Calculated properties

* Sc₂Se₂Te [Immm], +1% (001) biaxial strain: HSE06 theoretical bandgap 1.55 eV
* C₄H₆Te₄ [P2₁/c]: MN12-SX theoretical bandgap 0.00 eV
* C13H10N4O5 [C2], +3% biaxial strain in the (010) plane: rVV10 V/N 10.0 A^3/atom [measured: unstrained C13H10N4O5 (C2): volume 9.89 Å³/atom (120 K, diffraction)]
* ZnMnSrP [P4/nmm]: r²SCAN V/N 20.5 A^3/atom
* AlMgAg₂Sc₄ [R-3m], uniaxial strain ε = +0.75% along [11-20]: PET-OMat-S (machine-learned potential) V/N 20.9 A^3/atom
* Nb₂Mo₂CN [P3m1]: RPA@r2SCAN formation energy -0.40 eV/atom
* Bi₂NaLiS₄ [P2/m]: PBEsol bulk modulus B0 45 GPa
* AlGa₃Sb₄ [Amm2]: r²SCAN lattice parameter a 4.351 Å, unit cell dimension b 8.696 Å, unit cell dimension c 12.28 Å, ρ 5.168 g/cm^3, nearest-neighbor distance averaged over all atoms 2.659 Å